DFT results

- 3R beta-CuCNS (R3m), +1% uniaxial deformation along [11-20]: MACE-MPA-0 (machine-learned potential) volume 18.0 Å³ per atom; vs lab value: unstrained CuCNS (Pbca): volume = 16.53 Å³/atom (diffraction)